DFT results

- tetragonal double perovskite GaSr2SbO6: r2SCAN calculated band-gap energy 2.25 eV; vs measured: band gap = 3.52 eV (powder, 295 K, diffuse reflectance)
- Lu2O2CN2 (P-3m1, No. 164): r2SCAN clamped-ion permittivity ε∞ computed with the r2SCAN functional 3.92
- CuPuOS (P4/nmm): r2SCAN+rVV10 (remark: the magnetic order is undecided) net magnetization 1.25 Bohr magnetons per atom
- antiperovskite InNi3N: r2SCAN+rVV10 average volume per atom 11.2 Å3/atom
- TiB2O5 (P21/c, No. 14): r2SCAN modulus of rigidity (G) 127 GPa, elastic modulus (E) 315 GPa
- Co3Al2Ge4 (P-3m1): r2SCAN average volume per atom 14.5 Å3/atom
- Ta5Ba6O18 (R-3m, No. 166): r2SCAN bulk elastic modulus 135 GPa
- Si5As6O25 (P1): r2SCAN average volume per atom 13.3 Å3/atom
- Bi2Fe (I4/mcm, No. 140): r2SCAN bulk elastic modulus 67 GPa
- Ti5Si3N(11-22) surface (P63/mcm, No. 193): r2SCAN surface energy σ 2.10 J m⁻²
- Ga2Mg3Te4O18 (P321, No. 150): HSE06 calculated Eg^dir 4.02 eV, calculated band-gap energy (incl. SOC) 3.95 eV
- Al7Te10 (R32, No. 155): DD-RSH-CAM with spin-orbit coupling calculated band-gap energy 2.28 eV
- Mg2SrAs2 (P-3m1, No. 164): evGW0 from r2SCAN minimum direct band gap (evGW0) 2.80 eV
- ordered CoSe0.375S1.625 (R3, No. 146): r2SCAN maximum atomic magnetic moment μ_max 1.11 μB, μ0M 0.27 T, magnitude of the spin polarization at the Fermi level 100 %, energy by which FM order is favored over the best competing order 38 meV per magnetic atom
- Rh3Ir (P63/mmc): r2SCAN volumetric mass density 14.99 g/cm³, energy relative to competing phases 64 meV per atom, atomization energy per atom 5.82 eV atom⁻¹, density of states at the Fermi level 1.48 per eV per atom
- Lu2GdRb3O6 (P63/mcm, No. 193): r2SCAN enthalpy of formation -2.92 eV atom⁻¹
- LiGaS2 (P3m1): r2SCAN clamped-ion permittivity ε∞ computed with the r2SCAN functional 4.71
- BeMgTe2 (Pna21, No. 33), carriers: holes: HSE06 hole mass mh along the lowest-mass direction with the HSE06 hybrid functional 0.43 m₀, largest principal hole effective mass (HSE06) 0.94 m₀, assured hole density-of-states effective mass (HSE06) 0.60 m₀, p-type Fermi surface complexity factor calculated with the HSE06 hybrid functional 0.9, assured HSE06 complexity factor for holes 0.9, minimum same-k energy spacing between the topmost valence band and the next near the valence band maximum in HSE06 0.03 eV
- MoB2S4 (R3, No. 146): HSE06 calculated band-gap energy 2.12 eV
- InOs4TaHf2 (P4/mmm, No. 123): r2SCAN average volume per atom 16.6 Å3/atom
- InAsTe3(001) surface (P21/m, No. 11): r2SCAN+rVV10 work function φ 5.27 eV
- SnAgLa3S7 (P63, No. 173): r2SCAN volumetric mass density 5.00 g/cm³, energy relative to competing phases -17 meV per atom, atomization energy per atom 4.97 eV atom⁻¹; vs measured: density = 5.158 g/cm³ (hexagonal, calculated from lattice parameters)
- AlHf3C (Pm-3m, No. 221): r2SCAN calculated band-gap energy 0.00 eV
- Rh2Nb3B4 (Immm, No. 71): r2SCAN modulus of rigidity (G) 152 GPa, elastic modulus (E) 384 GPa
- Ru15Ti16Sb (R3m, No. 160): r2SCAN maximum atomic magnetic moment μ_max 1.18 μB, μ0M 0.00 T, magnitude of the spin polarization at the Fermi level 0.00 %, energy by which FM order is favored over the best competing order -10 meV per magnetic atom
- TaTiGdO6 (P21/c, No. 14): r2SCAN modulus of rigidity (G) 97 GPa, elastic modulus (E) 248 GPa
- MgP2O6 (C2/c, No. 15): r2SCAN modulus of rigidity (G) 46 GPa, elastic modulus (E) 112 GPa
- Rh5Ge3(100) surface (Pbam, No. 55): r2SCAN work function φ 4.51 eV
- AuHf2(PO4)3 (C2): r2SCAN enthalpy of formation -2.70 eV atom⁻¹
- CsAu4Sb12 (Im-3): r2SCAN volumetric mass density 8.17 g/cm³, energy relative to competing phases 46 meV per atom, atomization energy per atom 2.71 eV atom⁻¹, density of states at the Fermi level 0.26 per eV per atom
- ordered Ge0.125Si0.875 (P21, No. 4): r2SCAN+rVV10 enthalpy of formation 0.04 eV atom⁻¹
- AlPt2Li(001) surface (I4/mmm, No. 139): r2SCAN+rVV10 surface energy σ 2.01 J m⁻²